First-principles data

- Zn<sub>2</sub>CdBe<sub>2</sub>Se<sub>5</sub> [R3m, no. 160], neutral Se vacancy defect (next to 1 Be and 3 Zn), 40-atom cell: HSE06 calculated widest gap near the Fermi level 1.840 eV, calculated gap between filled and empty levels 1.840 eV
- MnCuNaSe<sub>2</sub> [Cm, no. 8], substitutional Br impurity at the Se site (next to 1 Cu and 3 Mn), 1 in 12: HSE06 calculated widest gap near the Fermi level 0.869 eV, calculated gap between filled and empty levels 0.869 eV, net spin moment of the cell 1 μB, largest spin moment on one atom 4.425 μB
- hexagonal gallium monosulfide: r2SCAN+D3(BJ) calculated widest gap near the Fermi level 1.941 eV, calculated gap between filled and empty levels 1.941 eV [expt.: band gap 2.5 eV]
- chalcopyrite CuInS2 [I-42d], Te substituting for In, 1 in 8: HSE06 (remark: doubtful: the run may have ended in a false, metastable or unconverged electronic or spin state) calculated widest gap near the Fermi level 0.603 eV, calculated gap between filled and empty levels 0.000 eV, net spin moment of the cell 0.000 μB, largest spin moment on one atom 0.000 μB [expt.: undoped CuInS2 (chalcopyrite, I-42d): band gap 1.55 eV (direct)]
- Zn<sub>3</sub>MgO<sub>4</sub> [Cmcm, no. 63], neutral O vacancy defect (site 2 of 2), 32-atom cell: PBEsol0 calculated widest gap near the Fermi level 3.743 eV, calculated gap between filled and empty levels 3.743 eV [expt.: Zn3MgO4 (alloy, P63mc): band gap 3.83 eV (film, optical absorption)]
- Ba2GeAs2 [P21/c], Sb substituting for As (site 2 of 2), 1 in 16: PBEsol calculated widest gap near the Fermi level 0.510 eV, calculated gap between filled and empty levels 0.510 eV
- CaAgTaS4 [Cmcm], La substituting for Ca, 1 in 4: revTPSS calculated widest gap near the Fermi level 1.863 eV, calculated gap between filled and empty levels 0.000 eV
- Cd<sub>2</sub>RuC<sub>6</sub>N<sub>6</sub> [P-31m, no. 162], substitutional As impurity at the N site, 16.7% As: r2SCAN50 calculated widest gap near the Fermi level 6.411 eV, calculated gap between filled and empty levels 6.411 eV
- Na2AgCl3 [I4/mmm], neutral Na vacancy, 30-atom cell: RS-DDH (remark: doubtful: a hybrid seldom loses a moment, so this one has probably kept a false state from its start) calculated widest gap near the Fermi level 4.162 eV, calculated gap between filled and empty levels 0.000 eV, net spin moment of the cell 0.002 μB, largest spin moment on one atom 0.000 μB
- ZnCd<sub>7</sub>Se<sub>8</sub> [Cm, no. 8]: HSE06 calculated widest gap near the Fermi level 1.576 eV, calculated gap between filled and empty levels 1.576 eV
- SnBa<sub>2</sub>Te<sub>3</sub> [P-1, no. 2], substitutional P impurity at the Te site (5-fold site), 1 in 18: DSH calculated widest gap near the Fermi level 1.254 eV, calculated gap between filled and empty levels 1.055 eV, net spin moment of the cell 1 μB, largest spin moment on one atom 0.210 μB
- NaO<sub>4</sub>I [C2/c, no. 15], substitutional Mg impurity at the Na site, 1 in 4: r2SCAN calculated widest gap near the Fermi level 2.094 eV, calculated gap between filled and empty levels 0.000 eV